DFT results

PBEsol gives orthorhombic Li<sub>2</sub>TaNbO<sub>6</sub> (#38) (at 10 GPa) a lowest optical phonon frequency at Γ (imaginary shown as negative) of -93.54 1/cm, a direction-averaged optical dielectric constant of 3.583 and a polarization-averaged long-wavelength refractive index of 1.893. PBEsol gives tetragonal PbSn<sub>4</sub>Te<sub>5</sub> (#139) a theoretical density of 6.935 g/cc, a mean nearest-neighbour (NN) spacing of 3.140 angstrom, a cell length a of 4.473 angstrom, a unit-cell parameter c of 31.59 angstrom and a mean distance d<sub>avg</sub> of the 6 nearest atoms from the Te site of 3.162 angstrom. GFN1-xTB (tight binding) gives orthorhombic InGa<sub>3</sub>SbAs<sub>3</sub> (#25) a cell volume per atom of 25.3 Å3/atom. revTPSS predicts that monoclinic ordered Ge<sub>0.125</sub>Si<sub>0.875</sub> (#6) (remark: doubtful: it includes the strain energy of another functional's geometry) has a formation energy per atom of 0.02 eV atom⁻¹. PBEsol gives M'-YTaO<sub>4</sub> (#13) (-3.6% biaxial strain in the (001) plane, other dimensions held) a theoretical band gap of 4.05 eV. Experimentally, YTaO4 (P2/c) has an optical gap of 5.1 eV (at an unstated temperature, from absorption and luminescence, on a powder). PBE gives monoclinic B<sub>6</sub>N<sub>5</sub>P (#8) (+2.4% biaxial strain in the (001) plane, other dimensions held) a theoretical direct gap E<sub>g</sub>,dir of 2.152 eV. PBEsol gives monoclinic MgCdZnO<sub>3</sub> (#8) (+1.5% biaxial strain in the (001) plane) a CBM effective mass of 0.17 m₀. r2SCAN gives Li2BiNbO6 (R3) a cell volume per atom of 11.0 Å3/atom. r2SCAN gives a sheet of Sc2Se2Te (remark: doubtful) a conduction band minimum below the vacuum level of 4.87 eV. HSE06@PBE gives orthorhombic NaLi<sub>2</sub>F<sub>3</sub> (#71) (at 1.5 GPa) a theoretical direct gap E<sub>g</sub>,dir of 9.956 eV. WC gives tetragonal WO<sub>3</sub> (#129) (+3% shear strain between [001] and [110]) a theoretical direct gap E<sub>g</sub>,dir of 0.523 eV. When unstrained WO3 (P21/c) is measured, the smallest direct gap is 3.5 eV (direct optical gap, photoelectrochemical). PBE gives RuCo3Si8 (C2/m) (at 4.5 GPa) a mean density of states in a window of roughly ±0.4 eV centred on E<sub>F</sub> of 0.415 states/eV per atom. REBO (force field) predicts that a 2D slab of MoS<sub>2</sub> (+2% uniaxial strain along a shortest lattice vector, other dimensions held) has a strain energy of 5.460 meV/atom and a uniaxial stress (tension positive) of 2.986 N/m. MACE-MPA-0 (machine-learned potential) predicts that rhombohedral ordered Hg<sub>0.5</sub>Zn<sub>0.5</sub>Te (#160) (+3.6% biaxial strain in the (11-20) plane, other dimensions held) (remark: without LO-TO splitting) has a highest-frequency Γ mode without LO–TO splitting of 133 1/cm. LDA predicts that tetragonal CeZnSbO (#129) has a net magnetic moment μ of 0.24 Bohr magnetons per atom. r2SCAN gives rhombohedral ordered RuGe<sub>0.75</sub>Si<sub>0.25</sub> (#146) (-1.5% biaxial strain in the (0001) plane) a lattice strain perpendicular to the (0001) planes of 0.924 %. PBEsol predicts that trigonal Hg<sub>4</sub>Zn<sub>4</sub>S<sub>3</sub>Te<sub>5</sub> (#156) (+3.6% uniaxial strain along [1-100]) has a cell length a of 4.357 angstrom, a unit-cell parameter c of 28.05 angstrom, a theoretical density of 6.649 g/cc, a mean nearest-neighbour (NN) spacing of 2.554 angstrom, a minimum first-shell coordination distance d<sub>min</sub> of Hg of 2.519 angstrom and a maximum distance from Hg to its first-shell neighbors of 2.805 angstrom. r2SCAN gives cubic CdGa<sub>2</sub>S<sub>4</sub> (#227) (-1.2% uniaxial strain along [001]) a strain energy of 0.274 meV/atom and a uniaxial stress (tension positive) of -0.368 GPa. LDA predicts that hexagonal Ba<sub>2</sub>Ti<sub>2</sub>Se<sub>3</sub>Te<sub>3</sub> (#187) (at 2 GPa) has a cell volume per atom of 26.1 Å3/atom. PBEsol gives orthorhombic Mn<sub>2</sub>AuAl (#47) (-1.5% biaxial strain in the (001) plane) a cell length a of 2.760 angstrom, a cell length b of 3.648 angstrom, a unit-cell parameter c of 5.488 angstrom, a theoretical density of 10.03 g/cc, a mean nearest-neighbour (NN) spacing of 2.630 angstrom and a minimum first-shell coordination distance d<sub>min</sub> of Au of 2.707 angstrom. GW (G0W0@PBE) gives trigonal MgCdZn<sub>2</sub>O<sub>4</sub> (#156) (at 4 GPa) a theoretical band gap of 1.51 eV. Stillinger-Weber (force field) gives Zn6SeS2Te3 (P31m) (remark: without LO-TO splitting) a highest-frequency Γ mode without LO–TO splitting of 412 1/cm. rev-vdW-DF2 predicts that hexagonal ordered W<sub>0.5</sub>Mo<sub>0.5</sub>Te<sub>2</sub> (#187) (remark: doubtful) has a directionally averaged hole effective mass (harmonic mean) of 1.427 m₀. AM05 predicts that tetragonal Li<sub>2</sub>TiWO<sub>6</sub> (#83) has a CBM effective mass of 0.48 m₀. rSCAN predicts that trigonal Zn<sub>2</sub>PI (#156) has a theoretical band gap of 1.21 eV. PBE gives B2 CoAl (#221) (at 20 GPa) (remark: without LO-TO splitting) a highest-frequency Γ mode without LO–TO splitting of 384 1/cm. HSE03 predicts that Cu2InAlO4 (P-3m1) (+1.2% uniaxial strain along [1-100]) has a theoretical direct gap E<sub>g</sub>,dir of 2.901 eV. mBJ gives triclinic H<sub>2</sub>ZnSO<sub>5</sub> (#2) (-3.6% biaxial strain in the (100) plane) (remark: doubtful: the differences between the cells may be largely numerical noise or rounding) a CBM effective mass of 0.56 m₀. rev-vdW-DF2 gives tetragonal SrN<sub>2</sub> (#139) a mean density of states in a window of roughly ±0.2 eV centred on E<sub>F</sub> of 0.499 states/eV per atom and an average electron speed at the Fermi level of 5.239 10⁵ m/s. PBE predicts that hexagonal ordered Si<sub>0.5</sub>Ge<sub>0.5</sub> (#194) has a mean density of states in a window of roughly ±0.2 eV centred on E<sub>F</sub> of 0.368 states/eV per atom, an average electron speed at the Fermi level of 11.31 10⁵ m/s, a Hill-averaged shear modulus G<sub>H</sub> of 25.38 GPa, an aggregate Young's modulus Y (VRH) of 68.03 GPa and an energy relative to the R-3m phase of 326.7 meV/atom. PBEsol predicts that cubic Na<sub>2</sub>WO<sub>4</sub> (#227) (at 5 GPa) has a theoretical band gap of 4.96 eV. PBE gives trigonal ordered AlP<sub>0.5</sub>As<sub>0.5</sub> (#156) (-0.8% uniaxial strain along [0001]) a theoretical direct gap E<sub>g</sub>,dir of 1.889 eV.